crystal & symmetry & case & experimental value & method & remark & result \\
\hline
Y$_2$ZnGeN$_4$ & No. 121 & - & - & r2SCANh & - & volume per atom 14.7 Å^3/atom \\
Nb4WMo3 & I4/mmm & I4/mmm order with 50% unlike pairs & - & OFR2 & doubtful: it includes the strain energy of another functional's geometry & E − E(P4/mmm ordering) 0.702 meV/atom \\
PtBaTl$_2$O$_4$ & No. 119 & - & - & DFT-PBEsol & doubtful: a missing or small moment may come from starting with too little spin, or none & near-Fermi-level density of states (DOS, window half-width ≈ 0.2 eV) 1.183 states/eV per atom \\
SnBaO$_2$ & No. 59 & - & - & sX-LDA & - & calculated band gap E$_g$ 1.73 eV \\
Pb4MnSe2Te3 & I4mm & -1.2% biaxial strain in the (001) plane & - & WC & not the ground state & largest single-site spin moment (m$_{max}$) 4.585 μB \\
Co$_5$Ir & No. 189 & - & - & r2SCAN+rVV10 & - & near-Fermi-level density of states (DOS, window half-width ≈ 0.2 eV) 0.743 states/eV per atom; spin polarization near the Fermi level -64.60 %; largest single-site spin moment (m$_{max}$) 1.921 μB; atomic orbital magnetic moment (most magnetic element) 0.105 μB \\
Al3B5N5As3 & P3m1 & - & - & SCAN & doubtful: it includes the strain energy of another functional's geometry & ΔE$_f$ -0.16 eV per atom \\
Ru3Mo3Ni2 & P4mm & on the lattice of W3Mo3Ni2 & - & DFT-r2SCAN & - & near-Fermi-level density of states (DOS, window half-width ≈ 0.2 eV) 0.721 states/eV per atom; G$_{VRH}$ 103.8 GPa; Young's modulus (Voigt–Reuss–Hill average) 264.4 GPa; elastic stiffness c11 288.6 GPa; elastic stiffness c12 142.6 GPa; elastic stiffness c13 147.5 GPa \\
HfGeO4 & I-4m2 & - & HfGeO4 (I41/a): volume 10.34 Å³/atom (diffraction) & DFT-HSE06 & - & volume per atom 12.2 Å^3/atom \\
AuTa$_4$ & No. 69 & +1.6% equibiaxial strain in (001), other strain components zero & - & EAM (force field) & doubtful: it relaxed to a cell whose proportions differ from the given one's by over 8% & total energy per atom referenced to zero strain 10.57 meV/atom; avg. in-plane stress (+ = tension) 5.635 GPa \\
Fe$_7$Co & No. 225 & - & - & DFT-PBEsol & doubtful & magnetization M 0.39 μ_B/atom \\
Al$_5$CuCo & No. 160 & - & - & DFT-r2SCAN & - & near-Fermi-level density of states (DOS, window half-width ≈ 0.2 eV) 0.353 states/eV per atom; spin polarization near the Fermi level -23.86 %; largest single-site spin moment (m$_{max}$) 1.041 μB \\
PtFe$_2$Co$_3$ & No. 156 & - & - & DFT-PBEsol & - & magnetization M 1.76 μ_B/atom \\
FeNb$_4$Ta$_3$ & No. 123 & antiferromagnetic order between adjacent (110) planes & - & OFR2 & - & near-Fermi-level density of states (DOS, window half-width ≈ 0.4 eV) 1.131 states/eV per atom; largest single-site spin moment (m$_{max}$) 1.182 μB \\
Al3B3N4As2 & P3m1 & -0.5% biaxial strain in the (0001) plane & - & r2SCAN+rVV10 & - & relative change in the (0001) interplanar spacing 0.174 % \\
SnIn$_2$ & No. 225 & - & - & DFT-r2SCAN & - & ρ 6.264 g cm⁻³; mean nearest-neighbour distance 3.107 Å; lattice constant a 7.175 Å; ⟨d$_{NN}$⟩ (Sn site, 8-fold coordination) 3.107 Å \\
Lu$_2$C$_3$N$_6$ & No. 12 & - & - & DFT-HSE06 & - & ⟨d$_{NN}$⟩ (Lu site, 7-fold coordination) 2.391 Å \\
ScMoN2 & R-3m & - & - & SCAN+rVV10 & - & near-Fermi-level density of states (DOS, window half-width ≈ 0.2 eV) 0.348 states/eV per atom; average v$_F$ 5.531 10⁵ m/s \\
Fe3Ge & Pm-3m & - & saturation moment per atom 1.65 μB (cubic L1_2 (ε1), 0 K) & DFT-PBEsol & - & magnetization M 1.56 μ_B/atom \\
Li2SiWO6 & R-3 & R-3 order with 100% unlike pairs & - & vdW-DF-C09 & doubtful: it includes the strain energy of another functional's geometry & E − E(R3 ordering) 5.448 meV/atom \\
Al7N2P3As2 & R3m & - & - & PET-OMAD-S (machine-learned potential) & - & elastic stiffness c44 36.71 GPa; polycrystalline Poisson's ratio ν (Hill average) 0.322; Vickers hardness H$_V$ from an empirical formula 5.555 GPa; polycrystalline longitudinal sound velocity 6.801 km/s; polycrystalline transverse sound velocity 3.484 km/s; Debye temperature from elastic constants 443.4 K \\
AgCu$_7$ & No. 187 & - & - & EAM (force field) & - & volume per atom 12.8 Å^3/atom \\
NiYGe$_2$ & No. 63 & +1% equibiaxial strain in (010) & - & PET-OMAD-S (machine-learned potential) & - & volume per atom 17.4 Å^3/atom \\
Sc$_2$Mg$_3$O$_6$ & No. 160 & at the lattice parameters of Mg$_3$Ga$_2$O$_6$ & - & DFT-r2SCAN & - & hole effective mass (harmonic mean over directions) 1.347 m0 \\